DFT results

ordered InP₀.₅Sb₀.₅ in R3m, no. 160 was studied in PBE+D3 (remark: without LO-TO splitting), where its highest zone-center phonon frequency equals 289 cm-1.
As measured, unstrained KNbO3 (cubic, Pm-3m) has a highest zone-centre phonon of 826 cm⁻¹ (710 K, LO3 mode, IR reflectance). KNbO3 in Pm-3m (-2.25% biaxial strain in the (110) plane) was studied in SevenNet-0+D3(BJ) (machine-learned potential) (remark: without LO-TO splitting), where its highest zone-center phonon frequency equals 540 cm-1.
CuIn₃ intermetallic in P4/mmm, no. 123 (lattice fixed to that of AgIn₃) was studied in DFT (PBE) (remark: without LO-TO splitting), where its highest zone-center phonon frequency equals 107 cm-1.
Within SevenNet-l3i5 (machine-learned potential), Mg₂ZrTiO₆ (magnesium zirconium titanium oxide) in P4/mmm, no. 123 (remark: without LO-TO splitting) is found to have a highest zone-center phonon frequency of 886 cm-1.
CuPt-ordered GaP₀.₅As₀.₅ in R3m, no. 160 was studied in GFN1-xTB (tight binding) (remark: without LO-TO splitting), where its highest zone-center phonon frequency equals 304 cm-1.
Sc₂GaAlO₆ (scandium gallium aluminum oxide) in Cm, no. 8 was studied in SevenNet-l3i5 (machine-learned potential) (remark: without LO-TO splitting), where its highest zone-center phonon frequency equals 762 cm-1.
Within rigid-ion Morse (force field), BaSc₂TiO₆ (barium scandium titanium oxide) in R32, no. 155 (remark: without LO-TO splitting) is found to have a highest zone-center phonon frequency of 862 cm-1.
Within AM05, ZnPbSSe in R3m (remark: without LO-TO splitting) is found to have a highest zone-center phonon frequency of 217 cm-1.
platinum monobismuthide in P6₃/mmc, no. 194 (lattice fixed to that of PtSn) was studied in PET-OMAD-S (machine-learned potential) (remark: without LO-TO splitting), where its highest zone-center phonon frequency equals 193 cm-1.
Within PET-OMAD-S (machine-learned potential), RuPt2Ni in P4/mmm (-3.6% uniaxial strain along [110]) (remark: without LO-TO splitting) is found to have a highest zone-center phonon frequency of 240 cm-1.
Within MACE-MPA-0 (machine-learned potential), ordered Si₀.₁₂₅Ge₀.₈₇₅ in P4̄3m, no. 215 (biaxial ε∥ = +1%, (110) plane) (remark: without LO-TO splitting) is found to have a highest zone-center phonon frequency of 335 cm-1.
MgCd₂ZnS₄ (magnesium cadmium zinc sulfide) in R3m, no. 160 was studied in SevenNet-0 (machine-learned potential) (remark: without LO-TO splitting), where its highest zone-center phonon frequency equals 337 cm-1.
Within DFT-LDA, ordered Mg₀.₅Zn₀.₅ in P6̄m2, no. 187 (biaxial ε∥ = +1.5%, (0001) plane) (remark: without LO-TO splitting) is found to have a highest zone-center phonon frequency of 265 cm-1.
In the lab, CdS (F-43m) shows a highest zone-centre phonon of 246 cm⁻¹ (film, 4.1 nm, 100 K, in situ resonant Raman). Within DFT (PBEsol), zinc blende cadmium sulfide (remark: without LO-TO splitting) is found to have a highest zone-center phonon frequency of 234 cm-1.
Ga₂AlN₃ (gallium aluminum nitride) in P3m1, no. 156 (biaxial ε∥ = +3%, (0001) plane) was studied in DFT (PBEsol) (remark: without LO-TO splitting), where its highest zone-center phonon frequency equals 725 cm-1.
Within MACE-MPA-0 (machine-learned potential), RuNi3GeSi3 in Pm (remark: without LO-TO splitting) is found to have a highest zone-center phonon frequency of 382 cm-1.